| formula | symmetry | case | method | result | expt. |
|---|---|---|---|---|---|
| Mo1 Se2 Te2 V1 | P3m1, no. 156 | substitutional chromium on the vanadium site, 1/4 substitution | r²SCAN+rVV10 | lattice parameter a 3.461 Å; unit-cell parameter c 13.45 Å; ⟨dNN⟩ (dopant site, 6-fold coordination) 2.586 Å; change in cell volume per atom 0.386 % | - |
| HfTaMn2 | P4/mmm | - | DFT-PBEsol | lattice parameter a 3.065 Å; unit-cell parameter c 6.159 Å; density ρ 13.46 g/cc; average nearest-neighbor distance 2.640 Å; shortest interatomic distance d_min 2.620 Å | - |
| YZr4N4 | I4/m | - | DFT (r2SCAN) | lattice parameter a 7.426 Å; unit-cell parameter c 4.573 Å | - |
| Al3 Ru2 | I4/mmm, no. 139 | substitutional antimony on the ruthenium site, 1/10 substitution | DFT (r2SCAN) | lattice parameter a 3.126 Å; unit-cell parameter c 14.34 Å; ⟨dNN⟩ (dopant site, 14-fold coordination) 2.904 Å; change in cell volume per atom 3.625 % | - |
| BaYP2O8 | P-3m1 | Cl substituting for O (1-fold site), 1 in 24 | DFT (r2SCAN) | lattice parameter a 5.435 Å; unit-cell parameter c 7.642 Å; mean separation between the doped site and its nearest neighbour (NN) 2.096 Å; change in cell volume per atom 1.565 % | - |
| Ba2HFBr2 | P-4m2 | I substituting for Br, 1 in 8 | DFT (r2SCAN) | lattice parameter a 4.561 Å; unit-cell parameter c 7.459 Å; ⟨dNN⟩ (dopant site, 9-fold coordination) 3.488 Å; change in cell volume per atom 1.936 % | - |
| C15 NbCr₂ | - | substitutional antimony on the niobium site, 1/8 substitution | DFT (r2SCAN) | lattice parameter a 6.910 Å; ⟨dNN⟩ (dopant site, 16-fold coordination) 2.889 Å; change in cell volume per atom -0.145 % | - |
| ordered Hg₀.₂Zn₀.₈S₀.₈Se₀.₂ | R3m, no. 160 | - | DFT (r2SCAN) | lattice parameter a 3.909 Å; unit-cell parameter c 48.45 Å | - |
| Ag1 B1 F5 | P4/n, no. 85 | - | DFT (r2SCAN) | lattice parameter a 6.604 Å; unit-cell parameter c 4.026 Å; density ρ 4.041 g/cc; average nearest-neighbor distance 1.581 Å; mean interatomic distance between silver and its 2 nearest neighbouring atoms 2.013 Å | a = 6.699, c = 4.012 Å (diffraction) |
| Cr1 Ga2 Nb6 | P31m, no. 157 | - | DFT (r2SCAN) | lattice parameter a 7.260 Å; unit-cell parameter c 3.316 Å | - |
| WPd2Pt | Fmmm | - | DFT (r2SCAN) | lattice parameter a 5.423 Å; b 5.434 Å; unit-cell parameter c 8.143 Å; density ρ 16.38 g/cc; average nearest-neighbor distance 2.712 Å; mean interatomic distance between palladium and its 12 nearest neighbouring atoms 2.770 Å | - |
| TiTa3Mn8 | P3m1 | V substituting for Ta (next to 12 Mn, 3 Ta and 1 Ti), 1 in 9 | DFT-PBEsol | lattice parameter a 4.717 Å; unit-cell parameter c 7.752 Å; ⟨dNN⟩ (dopant site, 16-fold coordination) 2.776 Å; change in cell volume per atom -0.809 % | - |
| 4H-SnS₂ | - | substitutional molybdenum on the tin site, 1/8 substitution | r²SCAN+rVV10 | lattice parameter a 3.659 Å; unit-cell parameter c 11.80 Å; ⟨dNN⟩ (dopant site, 6-fold coordination) 2.472 Å; change in cell volume per atom -1.354 % | - |
| Cl4 H1 Na5 | R-3m, no. 166 | - | hybrid DFT (HSE06) | lattice parameter a 3.909 Å; unit-cell parameter c 47.88 Å; density ρ 2.027 g/cc; average nearest-neighbor distance 2.749 Å; shortest interatomic distance d_min 2.628 Å | - |
| Ca2 Mo1 N3 | P-1, no. 2 | substitutional carbon on the nitrogen site (site 2 of 3), 1/18 substitution | DFT (r2SCAN) | lattice parameter a 5.780 Å; b 5.933 Å; unit-cell parameter c 6.520 Å; ⟨dNN⟩ (dopant site, 2-fold coordination) 2.015 Å; change in cell volume per atom 0.823 % | - |
| S3 Sn1 Sr2 | C2/c, no. 15 | - | DFT-PBEsol | lattice parameter a 13.24 Å; b 5.953 Å; unit-cell parameter c 8.356 Å; density ρ 4.144 g/cc; average nearest-neighbor distance 2.853 Å; lattice parameter β (conventional cell) 108.4 deg | - |
| As1 Ga6 P4 Sb1 | P3m1, no. 156 | - | DFT (r2SCAN) | lattice parameter a 3.960 Å; unit-cell parameter c 19.43 Å | - |
| Ag2 Mn1 S4 Sn1 | I-4, no. 82 | substitutional bismuth on the tin site, 1/4 substitution | DFT (r2SCAN) | lattice parameter a 5.833 Å; unit-cell parameter c 11.23 Å; ⟨dNN⟩ (dopant site, 4-fold coordination) 2.620 Å; change in cell volume per atom 1.175 % | - |
| Ba1 Cu1 Pd1 Si1 | R3m, no. 160 | - | DFT (r2SCAN) | lattice parameter a 4.254 Å; unit-cell parameter c 16.99 Å | - |
| monazite EuPO₄ | - | - | DFT-PBEsol | lattice parameter a 6.341 Å; b 6.895 Å; unit-cell parameter c 8.023 Å | b = 6.862 Å (diffraction, on the paper's own axes) |
| ordered In₀.₂₅Al₀.₇₅P₀.₅As₀.₅ | Cm, no. 8 | - | hybrid DFT (HSE06) | lattice parameter a 13.30 Å; b 4.017 Å; unit-cell parameter c 6.962 Å | - |
| TiMoSi4 | C2/m | - | DFT (r2SCAN) | lattice parameter a 13.75 Å; b 3.494 Å; unit-cell parameter c 7.068 Å; density ρ 5.009 g/cc; average nearest-neighbor distance 2.476 Å; lattice parameter β (conventional cell) 90.11 deg | - |
| Cu2 S5 Sr2 U1 | C2/m, no. 12 | - | DFT-PBEsol | lattice parameter a 12.88 Å; b 3.905 Å; unit-cell parameter c 9.163 Å | - |
| C6 Ta3 Ti2 W1 | P-1, no. 2 | - | DFT (r2SCAN) | lattice parameter a 3.115 Å; b 5.377 Å; unit-cell parameter c 8.236 Å | - |
| ordered Sn₀.₇₅Si₀.₂₅O₂ | Immm, no. 71 | substitutional antimony on the tin site (site 1 of 2), 1/9 substitution | DFT (r2SCAN) | lattice parameter a 6.165 Å; b 6.559 Å; unit-cell parameter c 6.580 Å; ⟨dNN⟩ (dopant site, 6-fold coordination) 2.066 Å; change in cell volume per atom 1.088 % | - |
| Hf3 N7 Nb2 Zr2 | R3m, no. 160 | - | DFT-PBEsol | lattice parameter a 3.169 Å; unit-cell parameter c 54.35 Å | - |
| C1 Hf4 N4 Zr1 | I4mm, no. 107 | - | DFT (r2SCAN) | lattice parameter a 3.224 Å; unit-cell parameter c 22.83 Å | - |
| A15 Mo3Pt | Pm-3n | Ti substituting for Mo, 1 in 24 | DFT (r2SCAN) | lattice parameter a 4.987 Å; ⟨dNN⟩ (dopant site, 14-fold coordination) 2.903 Å; change in cell volume per atom 0.124 % | - |
| Ba3 Hf1 O9 Ti2 | Amm2, no. 38 | substitutional nitrogen on the oxygen site (next to 2 Ti), x_N = 11.1% | DFT (r2SCAN) | lattice parameter a 12.19 Å; b 5.792 Å; unit-cell parameter c 5.825 Å; ⟨dNN⟩ (dopant site, 2-fold coordination) 2.033 Å; change in cell volume per atom 0.896 % | - |
| Ge1 La1 Ru1 Si2 | I4mm, no. 107 | substitutional strontium on the lanthanum site, 1/9 substitution | DFT (r2SCAN) | lattice parameter a 4.293 Å; unit-cell parameter c 10.16 Å; ⟨dNN⟩ (dopant site, 17-fold coordination) 3.325 Å; change in cell volume per atom 0.066 % | - |
| Mg1 Nb2 O8 Zr1 | P2, no. 3 | substitutional yttrium on the zirconium site, 1/4 substitution | DFT (r2SCAN) | lattice parameter a 4.850 Å; b 5.711 Å; unit-cell parameter c 5.105 Å; ⟨dNN⟩ (dopant site, 6-fold coordination) 2.235 Å; change in cell volume per atom 1.314 % | - |
| SrB2F8 | C2/m | Al substituting for B, 1 in 8 | DFT (r2SCAN) | lattice parameter a 11.92 Å; b 4.960 Å; unit-cell parameter c 4.687 Å; ⟨dNN⟩ (dopant site, 4-fold coordination) 1.675 Å; change in cell volume per atom 3.245 % | - |